Simulation summary

Al1 Co1 Cu1 Ru1 (space group P4mm) ([001], [110] shear strain component = +1.5%) was studied in hybrid DFT (HSE06) (remark: doubtful: the cells may be in different spin or electronic states, so their differences needn't come from the stated change), where its density of states within about 0.2 eV of the Fermi level equals 0.359 states/eV per atom, its spin polarisation near the Fermi level equals -45.20 % and its largest spin moment on one atom equals 1.750 μB. B12 Lu1 (space group Fm$\bar{3}$m) (in the unit cell of NpB$_{12}$) was studied in hybrid DFT (HSE06), where its density of states within about 0.4 eV of the Fermi level equals 0.064 states/eV per atom. Al2 As2 In3 P3 (space group R3m) (under biaxial strain of -1.2% in the (0001) plane) was studied in hybrid DFT (HSE06), where its lattice constant a equals 4.060 Å, its lattice constant c equals 50.71 Å, its density equals 4.412 g/cm³, its mean distance to the nearest neighbour equals 2.472 Å, its shortest distance from As to its first shell of neighbours equals 2.460 Å and its longest distance from As to its first shell of neighbours equals 2.620 Å. Within DFT-PBEsol, C1 Zn1 Zr2 (space group P6$_{3}$/mmc) is found to have a volume of 16.6 Å³ per atom. Within DFT (LDA), a two-dimensional structure of Sb1 Sc1 Se3 (ε$_{biax}$ = -0.8% in plane) (remark: doubtful) is found to have an ionization energy of 6.44 eV. Within HSE06+D3, C12H12N2Te2 (space group P-1) (at 3 GPa) is found to have a theoretical band gap of 1.95 eV. NbIrCo (space group P63/mmc) was studied in SevenNet-l3i5 (machine-learned potential), where its shear modulus (Hill average) equals 37.36 GPa, its Young's modulus (Hill average) equals 106.9 GPa, its elastic constant C11 equals 353.4 GPa, its elastic constant C12 equals 251.3 GPa, its elastic constant C13 equals 170.5 GPa and its elastic constant C33 equals 435.6 GPa. Measurements on C5H5Cl3Ti (P21/m) at ambient pressure find a volume of 14.71 Å³/atom (296 K, diffraction). C5H5Cl3Ti (space group P21/m) (at 1.5 GPa) was studied in rVV10, where its volume equals 12.8 Å³ per atom. Be1 Se1 Te3 Zn3 (space group Amm2) was studied in DFT-PBEsol, where its volume equals 25.0 Å³ per atom. Within MACE-MPA-0 (machine-learned potential), CaMnAl6 (space group P4/mmm) (remark: doubtful: it relaxed to a cell whose proportions differ from the given one's by over 8%) is found to have a lowest optical phonon at the zone centre (negative if imaginary) of 118.7 cm⁻¹. Within DFT (r2SCAN), K2TiN2 (space group P-3m1) (+2.4% biaxial strain in the (0001) plane) is found to have a strain normal to the (0001) plane of -0.413 %. D1a TiCu$_{4}$ (under biaxial strain of +3% in the (001) plane) was studied in EAM (force field), where its energy relative to the unstrained cell equals 2.217 meV/atom and its mean in-plane stress, positive in tension equals 0.299 GPa. Be1 S1 Se2 Zn2 (space group Imm2) was studied in DFT-PBEsol, where its lowest optical phonon at the zone centre (negative if imaginary) equals 70.90 cm⁻¹, its mean electronic relative permittivity equals 6.574 and its long-wavelength refractive index (mean over directions) equals 2.564. As3 H4 Mn1 N1 S6 (space group R3) (under biaxial strain of +1.5% in the (0001) plane) was studied in DFT (r2SCAN), where its largest spin moment on one atom equals 4.454 μB, its energy relative to the unstrained cell equals 1.685 meV/atom and its mean in-plane stress, positive in tension equals 0.947 GPa. Within vdW-DF-C09, F6 Pd1 Sn1 (space group R$\bar{3}$m) is found to have a hole mass (harmonic mean over directions) of 1.725 m_e. Measurements on Ag2 Ge1 S3 (Cmc21) find a volume of 22.06 Å³/atom (diffraction). Ag2 Ge1 S3 (space group Cmc2$_{1}$) was studied in SevenNet-l3i5 (machine-learned potential), where its volume equals 23.1 Å³ per atom. Within DFT-PBEsol, Al1 Co1 Ge1 (space group P4/nmm) is found to have a magnetic moment of 0.13 μB per atom. Within AM05, Ba1 F6 Ir1 (space group R$\bar{3}$m) (+3% [11$\bar{2}$0] uniaxial strain) is found to have a density of states within about 0.2 eV of the Fermi level of 0.939 states/eV per atom, a spin polarisation near the Fermi level of -96.47 % and a largest spin moment on one atom of 0.680 μB. Within hybrid DFT (HSE06), SrCuO2 (space group Cmcm) (-1% uniaxial strain along [010]) is found to have a volume of 13.9 Å³ per atom. PbMnWO6 (space group P312) (spins up-up-down-down) was studied in LDA+U, where its largest spin moment on one atom equals 2.665 μB and its energy relative to the parallel start equals 0.560 meV per Mn atom. Within DFT (r2SCAN), Al2 Au1 Pd1 (space group P$\bar{3}$m1) (remark: doubtful: the cell is unstable against strain in DFT) is found to have an elastic constant C11 of 109.7 GPa, an elastic constant C12 of 129.0 GPa, an elastic constant C13 of 109.2 GPa and an elastic constant C44 of 60.73 GPa. Within DFT (r2SCAN), Ag1 Er1 Te2 (space group P$\bar{4}$2$_{1}$m) is found to have a volume of 29.5 Å³ per atom. Within hybrid DFT (HSE06), PbCd3S4 (space group Pm) (+2.25% biaxial strain in the (001) plane) is found to have a lattice constant a of 7.244 Å, a lattice constant b of 4.298 Å, a lattice constant c of 7.216 Å, a density of 4.986 g/cm³, a mean distance to the nearest neighbour of 2.590 Å and a shortest distance from S to its first shell of neighbours of 2.556 Å. Within DFT-PBEsol, Ag2 Ge1 Hg1 O1 S1 Te2 (space group P1) (under biaxial strain of +0.5% in the (001) plane) is found to have a lattice constant a of 5.220 Å, a lattice constant b of 5.979 Å, a lattice constant c of 6.882 Å, a density of 7.096 g/cm³, a mean distance to the nearest neighbour of 2.292 Å and a shortest distance from Ag to its first shell of neighbours of 2.423 Å.